Computed values

Task: estimate the DFT (LDA) result for Zr3S5Te (space group P3m1) (at 3 GPa).
Answer: DOS within ~0.2 eV of E_F 0.221 states/eV per atom

Q: What does DFT-PBEsol give for SnBaNaK (space group F-43m)?
A: The formation enthalpy is -0.32 eV atom⁻¹.

Q: What does PET-MAD-S 1.6 (machine-learned potential) give for In2Al2PBi3 (space group P3m1) (on the lattice of In2Al2PSb3)?
A: The lowest q = 0 optical phonon frequency ν_opt (minus sign if imaginary) is 18.04 cm-1.

Q: What does MACE-MPA-0 (machine-learned potential) give for GaCdAgTe3 (space group P1)?
A: The mean atomic volume is 33.5 Å^3/atom.

Q: What does HSEsol give for calcium metatantalate (CaTa2O6) (space group P4/mmm) (on the lattice of SrTa2O6)?
A: The calculated electronic band gap is 3.37 eV.
Experiment gives unstrained CaTa2O6 (phase not stated) a band gap of 4.0 eV.

Q: What does DFT-r2SCAN give for Na2Al2S3Te (space group C2)?
A: The average electron effective mass is 0.32 m_e.

Task: estimate the DFT-r2SCAN result for Co4TiSc (space group F-43m).
Answer: DOS within ~0.2 eV of E_F 1.052 states/eV per atom, direction-averaged ω_p 3.212 eV and directionally averaged resistivity–mean free path product 10.99 10⁻¹⁶ Ω m²

Q: What does r2SCAN+rVV10 give for Fe2Co (space group P-3m1) (-1.5% biaxial strain in the (0001) plane)?
A: The magnetic moment is 2.39 Bohr magnetons per atom.

Q: What does DFT-r2SCAN give for GaRuAl (space group Pmmm)?
A: The lowest q = 0 optical phonon frequency ν_opt (minus sign if imaginary) is 152.8 cm-1, the electron-phonon coupling parameter is 0.355 and the electronic mean free path at room temperature is 13.05 nm.

Q: What does PBEsol+D3(BJ) give for TeO2 (space group C2/c)?
A: The calculated electronic band gap is 2.48 eV.
In the lab, TeO2 (P41212) shows a band gap of 3.58 eV (powder, 295 K, diffuse reflectance).

Task: estimate the PBEsol+SOC result for In2AuPd (space group P4/mmm).
Answer: DOS within ~0.2 eV of E_F 0.279 states/eV per atom and average band velocity magnitude at E_F 9.861 10⁵ m/s

Task: estimate the r2SCAN+SOC result for ZnPd2Mg (space group Cmmm).
Answer: mean atomic volume 14.7 Å^3/atom

Task: estimate the r2SCAN+D3(BJ) result for AlIn2P2As (space group P3m1) (-0.5% biaxial strain in the (0001) plane).
Answer: calculated E_g (direct) 1.473 eV

Q: What does HSE12s give for Sn4CuNi (space group P4/mmm) (+3.6% shear strain between [110] and [001])?
A: The DOS within ~0.2 eV of E_F is 0.350 states/eV per atom and the shear stress is 0.710 GPa.

Q: What does r2SCAN+rVV10 give for SnHg2SiAs4 (space group I-4) (+1% biaxial strain in the (001) plane)?
A: The ΔE vs. the undeformed cell is 1.189 meV per atom and the half-trace of the in-plane stress tensor (compression negative) is 0.725 GPa.

Task: estimate the DFT-r2SCAN result for Ni2Ag2CaSrSi4 (space group C222).
Answer: lowest q = 0 optical phonon frequency ν_opt (minus sign if imaginary) 71.61 cm-1